Ti2RuAl (space group Fm-3m) by r2SCAN => average volume per atom 15 Å³ per atom
Hg2Cu2Se2IBr (space group P2_1, monoclinic) by HSE06+D3 => heat of formation -0.3 eV per atom
Na2ICl3 (space group C2/m, monoclinic) by r2SCAN => heat of formation -1.4 eV per atom
Al3Ni4Mg (space group R-3m, rhombohedral) by r2SCAN => average volume per atom 12 Å³ per atom
MnNiLi2O4 (space group Imma, orthorhombic) by r2SCAN+U => heat of formation -1.9 eV per atom
UO3 (space group P2/m) by HSE06 => calculated min. direct gap 3.75 eV; vs observed: UO3 (P21): band gap = 2.17 eV (experimental value quoted from Idriss)
ZnNa2Si (space group Cmcm, orthorhombic) by PBE => average volume per atom 23 Å³ per atom
Th2(CN2)N2 (space group P-3m1) by r2SCAN => average volume per atom 16 Å³ per atom
BiBaF6 (space group Cmme, orthorhombic) by r2SCAN => calculated band gap 0.0 eV
MnFe7N (space group I-4m2) by r2SCAN => crystal density 7.39 g/cm3, ΔE vs. competing phases 117 meV atom⁻¹, atomisation energy per atom 4.53 eV per atom, DOS(E_F) 0.58 per eV per atom
Bi3AgTe2S3 (space group P3m1, trigonal) by PBE => magnetization M 0.0 Bohr magnetons per atom
Co3O5 (space group P-1, triclinic) by r2SCAN+rVV10 => site magnetic moment (max.) 0.26 μB, J_s 0.00 T, E(lowest non-FM order) − E(FM) -9 meV per magnetic atom
TlCsO2 (space group P6_3/mmc, hexagonal) by HSE06+D3 => heat of formation -1.0 eV per atom
AgCaP (space group P-62m, hexagonal) by mBJ => calculated offset of the smallest direct gap above E_g from the modified Becke–Johnson (mBJ) potential 0.00 eV
VCu2CsSe4 (space group Ama2, orthorhombic) by r2SCAN => average volume per atom 27 Å³ per atom
AlPtHf (space group P6_3/mmc, hexagonal) by r2SCAN => average volume per atom 17 Å³ per atom